Calculated properties

We ran r²SCAN on KLaHf$_2$O$_6$ [Pmm2] and found that its electron effective mass is 0.67 electron masses.
When ordered Ga$_{0.5}$Al$_{0.5}$As [P3m1] (biaxial ε$_∥$ = +1.5%, (0001) plane) is calculated with GFN1-xTB (tight binding), the energy relative to the unstrained cell is 4.170 meV/atom and the mean in-plane stress, positive in tension is 1.890 GPa.
We ran GGA-PBE on Sc3In2N5 [R-3m] and found that its elastic Debye temperature is 614.2 K.
In experiments on unstrained WO3 (P21/c), the smallest direct gap is 3.5 eV (direct optical gap, photoelectrochemical). We ran GW (G0W0@PBE) on WO3 [P4/nmm] (-4.5% biaxial strain in the (110) plane) and found that its computed smallest direct gap is 1.188 eV.
In the lab, Ag2Se (P212121) shows a volume of 19.86 Å³/atom (290 K, diffraction). We ran GGA-PBE on Ag2Se [Fm-3m] and found that its volume is 22 Å³ per atom.
When TaNb4N5 [C2/m] (at 5 GPa) is calculated with optB88-vdW, the density of states within about 0.2 eV of the Fermi level is 0.402 states/eV per atom.
Measurements on unstrained KNbO3 (Amm2) find an electronic permittivity of 4.5 (single crystal, at 1060 nm, square of refractive index at 1.06 um). Measurements on unstrained KNbO3 (amorphous) find a refractive index of 2.119 (barrier layer amorphised by He ion implantation, waveguide mode profiling). Measurements on unstrained KNbO3 (orthorhombic, Amm2) find a size of the birefringence of 0.1323 (single crystal, at 1064 nm). We ran r²SCAN on tetragonal perovskite KNbO$_3$ (biaxial ε$_∥$ = -2.4%, (001) plane) (remark: doubtful: it relaxed to a cell whose proportions differ from the given one's by over 8%) and found that its lowest optical phonon at the zone centre (negative if imaginary) is 146.7 cm⁻¹, its mean electronic relative permittivity is 4.676, its long-wavelength refractive index (mean over directions) is 2.162 and its birefringence (extraordinary less ordinary index) is -0.265.
When L10 FePd [P4/mmm] (no spin) is calculated with WC (remark: doubtful: it includes the strain energy of another functional's geometry), the energy relative to the ferromagnetic start is 719.2 meV per Fe atom.
We ran GGA-PBEsol on FeCo$_3$ [Cmmm] (uniaxial [001] strain of +1.5%) and found that its volume is 11 Å³ per atom.
In the lab, unstrained Ba2PdO3 (Immm) shows a volume of 17.39 Å³/atom (diffraction). When Ba$_2$PdO$_3$ [Immm] (biaxial ε$_∥$ = -1.5%, (001) plane) is calculated with GGA-PBEsol, the volume is 17 Å³ per atom.
When marcasite-type RuAs$_2$ is calculated with r²SCAN, the shear modulus (Hill average) is 119.5 GPa, the Young's modulus (Hill average) is 288.4 GPa, the Poisson's ratio (Hill average) is 0.207, the longitudinal speed of sound in a polycrystal is 6.266 km/s and the transverse speed of sound in a polycrystal is 3.809 km/s.
Measurements on Ba2ZrTiO6 (alloy, Pm-3m) find a band gap of 3.3 eV (diffuse reflectance). When Ba$_2$ZrTiO$_6$ [Amm2] is calculated with GGA-PBEsol, the computed band gap is 2.7 eV.
When Cr6BSnSi [P-6] is calculated with revPBE, the volume is 13 Å³ per atom.
We ran PBE+D3 on cubic Rb3Bi [Fm-3m] (+1.5% uniaxial strain along [111]) and found that its energy relative to the unstrained cell is 0.584 meV/atom and its uniaxial stress, positive in tension is 0.281 GPa.
When CeO2 (Fm-3m) is measured, the band gap is 3.2 eV (cubic). When ceria (CeO$_2$) [Fm-3m] is calculated with HSE, the computed band gap is 3.4 eV.
We ran PET-OMat-S (machine-learned potential) on MnCoNi2 [Pmm2] and found that its lowest optical phonon at the zone centre (negative if imaginary) is 113.1 cm⁻¹.
When LiAsBr$_4$ [C2/m] is calculated with GW (G0W0@LDA), the computed smallest direct gap is 3.523 eV.
When FeNiB$_2$ [Pmc2$_1$] is calculated with GGA-PBE, the lattice constant a is 3.052 Å, the lattice constant b is 3.936 Å, the lattice constant c is 5.261 Å, the density is 7.155 g/cm³, the mean distance to the nearest neighbour is 1.959 Å and the shortest distance from Ni to its first shell of neighbours is 2.096 Å.
When Mg2Ge [P63/mmc] is calculated with GGA-PBEsol, the density of states within about 0.2 eV of the Fermi level is 0.322 states/eV per atom.
We ran GGA-PBEsol on K$_6$NbPSe$_8$ [R3] and found that its formation energy is -1.0 eV per atom.
When Ba$_2$ZrPbO$_6$ [P4/mmm] (uniaxial [110] strain of +2%) is calculated with vdW-DF2, the energy relative to the unstrained cell is 3.647 meV/atom and the uniaxial stress, positive in tension is 3.401 GPa.
We ran GGA-PBE on CaNi2O4 [I41/a] and found that its computed band gap is 0.4 eV.
When Sr$_2$HfZrO$_6$ [Pmm2] is calculated with GGA-PBEsol, the computed smallest direct gap is 3.803 eV.
We ran r²SCAN on NiZnSn$_2$ [P-3m1] and found that its formation energy is -0.1 eV per atom.
When ScGaB2N4 [P-42m] (+0.8% uniaxial strain along [110]) is calculated with GGA-PBEsol, the mean transverse strain is -0.170 %.
When MoTiN2 [R3m] is calculated with GGA-PBEsol, the density is 6.061 g/cm³, the mean distance to the nearest neighbour is 1.946 Å, the lattice constant a is 3.088 Å, the lattice constant c is 17.10 Å and the mean distance from the Mo site to its 4 nearest neighbours is 2.042 Å.
When ScLuAl$_2$O$_6$ [P-3m1] is calculated with PET-OMat-S (machine-learned potential), the volume is 11 Å³ per atom.
When SrTi$_2$B$_2$O$_7$ [R32] (uniaxial [11-20] strain of +1.5%) is calculated with GGA-PBEsol, the lattice constant a is 5.094 Å, the lattice constant c is 24.83 Å, the density is 2.800 g/cm³, the mean distance to the nearest neighbour is 1.585 Å, the shortest distance from Ti to its first shell of neighbours is 1.811 Å and the longest distance from Ti to its first shell of neighbours is 1.951 Å.
When ZrW2TiSi4 [Pm] (+4.5% shear strain between [010] and [001]) is calculated with WC, the density of states within about 0.2 eV of the Fermi level is 0.631 states/eV per atom.
When Y$_2$MnSe$_4$ [P3m1] (at p = 1.5 GPa) is calculated with GGA-PBE, the largest spin moment on one atom is 4.128 μB.
When ordered WSe$_{1.5}$Te$_{0.5}$ [C2/m] is calculated with HSEsol, the computed smallest direct gap is 1.613 eV.
We ran GGA-PBE on In$_2$AlNSb$_2$ [C2/m] and found that its volume is 25 Å³ per atom.